Computed values

trigonal Ge2Si [No. 156]
functional: DFT (PBEsol)
cell volume per atom: 21.9 Å3/atom

orthorhombic K2AgAs [No. 63]
functional: DFT (PBE)
cell volume per atom: 30.8 Å3/atom
measured: K2AgAs (C2221): volume 29.86 Å³/atom (diffraction)

La2Ni2In [P4/mbm]
functional: PET-OMat-S (machine-learned potential)
cell volume per atom: 22.7 Å3/atom

monoclinic VCr2Se2Te4 [No. 12]
functional: rVV10
cell volume per atom: 24.8 Å3/atom